(NH4)2CrCl5·H2O in Pnma by r²SCAN+U+rVV10 → magnetic moment per atom 0.00 μB/atom
NiInTiSe₃ in P2₁/m by DFT-r2SCAN → d_NN(Ni–Se) 2.34 Å, d_NN(Ti–Se) 2.50 Å, d_NN(In–Se) 3.01 Å
Ba₄LaTa₃O₁₂ in Im3̄m by DFT-r2SCAN → wavelength of the reflectance dip 610 nm, R at the reflectance dip 1 %
Cs3CeY2Se6 in C2/m by r²SCAN+rVV10 → splitting between the top valence band and the next same-spin band 1.48 eV, E_VBM − E_VBM(opposite spin) 1.44 eV
Ag₃UI₂Cl₆ in C2/m by r²SCAN+U → formation energy relative to the convex hull 33 meV per atom, density ρ 4.67 g cm⁻³
CrZnAl2 in P4/mmm by DFT-r2SCAN → on-site magnetic moment m_Cr 2.99 Bohr magnetons, on-site magnetic moment m_Zn -0.05 Bohr magnetons, on-site magnetic moment m_Al -0.08 Bohr magnetons
SrInPuCl6 in P-31c by r²SCAN+rVV10 → formation enthalpy -2.23 eV per atom
Ti₂Nb₃Mo₄ in P3̄m1 by DFT-r2SCAN → hyperbolic window width 0.00 eV, mean interband ε″ (800–2500 nm) 54
Hf₂ZrIrAg₂Al₃ in Amm2 by DFT-r2SCAN → real part of the dielectric constant at a wavelength of 633 nm -0.52, optical dielectric constant (imaginary part, 633 nm) 16
BaPdAl₃ in Cmcm by DFT-r2SCAN → product of resistivity and electron mean free path along the least favourable axis 26.3 ×10⁻¹⁶ Ω m²
K₄La₃ScTe₈ in R3̄m by r²SCAN+rVV10 → EFG V_zz (La) 2.81 ×10²¹ V/m², quadrupole asymmetry parameter for lanthanum 0.30, La NQCC (absolute value) 14.0 MHz, position of the highest-frequency peak in the lanthanum NQR spectrum 2.98 MHz, EFG V_zz (Sc) -0.12 ×10²¹ V/m², quadrupole asymmetry parameter for scandium 0.00
Hf₃PTe₃ in I4₁32 by DFT-HSE06 → theoretical minimum direct band gap 0.27 eV, theoretical band-gap energy (incl. SOC) 0.00 eV
B1 GdAs by r²SCAN+rVV10 → Im ε_inter at ħω = 3 eV 8.5, Im ε_inter at ħω = 5 eV 9.4
C30H44N2O4 in P-1 by r²SCAN+rVV10 → average partial charge on carbon by Bader partitioning 0.21 e, average partial charge on hydrogen by Bader partitioning 0.02 e, average partial charge on oxygen by Bader partitioning -1.15 e, average partial charge on nitrogen by Bader partitioning -1.24 e
LaNiGe₃ in I4mm by DFT-r2SCAN → formation enthalpy -0.64 eV per atom
C₂₆H₂₀N₂ in C2 by r²SCAN+rVV10 → volume per atom 9.2 Å3/atom [lab value: volume 9.93 Å³/atom (150 K, diffraction)]
C₁₄H₁₈F₂N₆O₆ in P1̄ by r²SCAN+rVV10 → d_NN(C–F) 1.35 Å
K₂TlCrCl₈ in P2/m by r²SCAN+U+rVV10 shifted to the HSE06 gap → long-wavelength index of refraction 1.82, optical permittivity ε_opt 3.32, refractive index at 589 nm 1.88, optical birefringence (λ → ∞) 0.107, Δn(589 nm) 0.117, reciprocal dispersive power 16
Sr₂Pt₃GaSn₄ in P4̄m2 by DFT-r2SCAN → abs. cross section per particle volume (small sphere in water, 400–700 nm) 25 μm²/μm³, abs. cross section per particle volume (small sphere in water, 700–1350 nm) 5.4 μm²/μm³
BaGa2SiS6 in P1 by DFT-r2SCAN → electron band mass 0.50 mₑ
Rb₂NaGaBi₂ in Ibam by r²SCAN+rVV10 → density-of-states mass of conduction electrons 0.096 mₑ, effective density of states in the conduction band at 300 K 7.4e+17 cm^-3, energy separation to the next conduction band 0.20 eV, hole effective mass 0.76 mₑ, m_h* (DOS) 2.1 mₑ, VB effective density of states at 300 K 7.4e+19 cm^-3
BaMgAlGe2 in I-4m2 by DFT-r2SCAN → real part of the dielectric constant at a wavelength of 633 nm 12, optical dielectric constant (imaginary part, 633 nm) 16
CaCu₂Sn₂ in C2/m by DFT-r2SCAN → EFG V_zz (Ca) -1.76 ×10²¹ V/m², quadrupole asymmetry parameter for calcium 0.81, Ca NQCC (absolute value) 1.74 MHz, position of the highest-frequency peak in the calcium NQR spectrum 0.346 MHz, EFG V_zz (Cu) 2.58 ×10²¹ V/m², quadrupole asymmetry parameter for copper 0.53
Ag2CdSnSe3S in Cm by r²SCAN+rVV10 → number of 4d electrons per silver atom in filled states 9.8, occupied Ag 4d band centre relative to the VBM -3.33 eV, number of 4d electrons per cadmium atom in filled states 10, occupied Cd 4d band centre relative to the VBM -8.55 eV, number of 5s electrons per tin atom in filled states 1.3, occupied Sn 5s band centre relative to the VBM -8.58 eV